r2SCAN+rVV10 predicts that the (01-12) surface of NiAgSn2 [P-3m1] (no spin) has a surface energy of 1.22 J/m2.
r²SCAN predicts that Mn$_{4}$Co$_{3}$ [I4/mmm] has a density of 7.90 g/cm³, an energy above competing phases of 51 meV/atom, a cohesive energy of 4.02 eV/atom and a states at Fermi level of 0.50 per eV per atom.
HSE06 predicts that Na$_{2}$MgSi$_{2}$O$_{6}$ [Fdd2] has a theoretical least direct gap of 6.20 eV.
RPA, on RPBE's structures gives the (0001) surface of Pt3Se4 [R-3m] an adsorption energy of OH in the RPA of 1.17 eV, an adsorption energy of O in the RPA of 2.12 eV and an adsorption energy of O less that of OH in the RPA of 0.95 eV.
r²SCAN predicts that the (110) surface of BaTi2O5 [Pnma] has a surface energy of 0.83 J/m2.
G₀W₀@r2SCAN gives Pr$_{3}$NbO$_{4}$Br$_{6}$ [P6$_{3}$/m] (remark: 4f levels left out) a theoretical band gap by G0W0 of 4.54 eV.
r²SCAN gives Ba$_{3}$Fe$_{2}$WO$_{9}$ [P6$_{3}$mc] a net magnetic moment of 0.00 μB/atom.
r2SCAN+rVV10 gives AgI [F-43m] a density of 5.63 g/cm³, an energy above competing phases of 22 meV/atom and a cohesive energy of 2.56 eV/atom. Measurements on AgI (F-43m) find a density of 5.688 g/cm³ (miersite, X-ray density). Measurements on AgI (phase not stated) find a cohesive energy of 2.3 eV per atom.
HSE06 predicts that BaTa$_{4}$O$_{6}$ [P4/mmm] has a volume of 12.9 Å³/atom.
r²SCAN gives Ba$_{2}$Ga$_{3}$Ge [Fmmm] a formation energy of -0.64 eV/atom.
the study of doping limits (r2SCAN, against HSE06's band edges) gives Y$_{3}$ScO$_{6}$ [R$\bar{3}$] a p-type doping limit above the valence-band top of 0.77 eV.
r²SCAN predicts that MnFeGa [P4/mmm] has a density of 7.73 g/cm³, an energy above competing phases of 29 meV/atom, a cohesive energy of 3.72 eV/atom and a states at Fermi level of 0.38 per eV per atom.
r²SCAN predicts that HfCuAl [Amm2] has a bulk modulus of 137 GPa.
r²SCAN gives interstitial He in Gd2MgIrO6 [P21/c] (remark: in a cell of 20 atoms) a binding energy of one added He atom of -1.85 eV and a volume that one added He atom takes up of 3.7 Å³.
r2SCAN+rVV10 predicts that the V$_{\mathrm{Te}}^{×}$ defect in BiPd$_{2}$Te$_{2}$ [P6$_{3}$/mmc] (Te-rich) has a formation energy of 1.58 eV.
r²SCAN predicts that orthorhombic MnCoGe has a mean energy of a set of vacancies of 1.27 eV.
r²SCAN gives a (110)-oriented Hf$_{5}$Hg$_{3}$ surface [I4/mcm] a work function of 4.09 eV.
r²SCAN predicts that a (100)-oriented Sr$_{3}$CaHf$_{4}$O$_{12}$ surface [Pm] has a surface energy of 1.43 J/m2.
HSE06 predicts that γ-TeO2 [P212121] has a theoretical least direct gap of 4.58 eV, a density of 5.37 g/cm³ and an energy above competing phases of 11 meV/atom. Experimentally, TeO2 (alpha-TeO2 (paratellurite), P41212) has a smallest direct gap of 3.79 eV (powder, diffuse reflectance spectroscopy). Experimentally, TeO2 (tetragonal, P41212) has a density of 5.99 g/cm³ (298 K, X-ray density).
r²SCAN predicts that the (-211) surface of Bi3Cu4ScW8O32 [P-1] has an ionization energy of 5.42 eV.
G₀W₀@r2SCAN predicts that NaOCN [R3m] has a theoretical least direct gap by G0W0 with spin-orbit coupling of 8.48 eV and a theoretical excess of the least direct gap over the band gap by G0W0 with spin-orbit coupling of 0.20 eV.
r2SCAN0 gives Sn8Ge7WF48 [Fmmm] a formation energy of -2.59 eV/atom.
r²SCAN gives cubic TbCu16Au4In3 [P-43m] (remark: 4f moments left out) a net magnetic moment of 0.00 μB/atom.
r2SCAN, harmonic gives cubic antiperovskite Ca3AuN a lowest optical phonon at Γ (negative if imaginary) by r2SCAN of 70 cm⁻¹, a highest phonon at Γ without the LO shift by r2SCAN of 330 cm⁻¹, a lowest phonon among the waves that double the cell (negative if imaginary) by r2SCAN of -35 cm⁻¹, a most imaginary phonon (negative, or 0 if there is none) by r2SCAN of -35 cm⁻¹ and a top of the phonon spectrum by r2SCAN of 417 cm⁻¹.